DFT results

| Compound | Space group | System | Theory | Calculated band gap [eV] | expt. |
|---|---|---|---|---|---|
| tetragonal ordered Zn0.25Cd0.75O | I4mm | - | rVV10 | 0.00 | Zn0.25Cd0.75O (alloy, Fm-3m): optical gap 2.8 eV |
| orthorhombic ZnMn2O4 | Imma | -1% isotropic strain within the (001) plane | MS2 | 0.20 | ZnMn2O4 (spinel, I41/amd): band gap 1.7 eV (p-type) |
| hexagonal NiPtAu2 | P-6m2 | in the PdPtAu2 lattice | LDA (VWN) | 0.00 | - |
| anatase-type ZrO2 | I41/amd | - | HSE06@PBE | 5.87 | ZrO2 (phase not stated): band gap 5.8 eV (gate oxide) |
| trigonal ordered Hg0.5Zn0.5Se | P3m1 | under 0.5 GPa | DFT (PBEsol) | 0.00 | - |
| monoclinic Ge2SiN4 | Cc | -4.5% isotropic strain within the (010) plane | DFT (PBEsol) | 2.62 | - |
| open-framework Si (Si24) | - | -0.75% isotropic strain within the (001) plane | hybrid DFT (HSE06) | 1.06 | unstrained Si (Si24, Cmcm): band gap 1.35 eV (quasi-direct) |
| tetragonal RhNiAl2 | P4/mmm | under 3 GPa | RPBE | 0.00 | - |
| rhombohedral WF3 | R-3c | - | DFT (r2SCAN) | 0.00 | - |
| orthorhombic TiMoB4 | Pmmm | - | DFT (PBE) | 0.00 | - |
| cubic Ba2CaTeO6 | Fm-3m | - | DFT (PBE) | 3.09 | - |
| CdPb5O6 | - | two-dimensional crystal, uniaxial strain of +0.5% in the sheet plane, transverse to the shortest primitive vector | PW91 | 2.28 | - |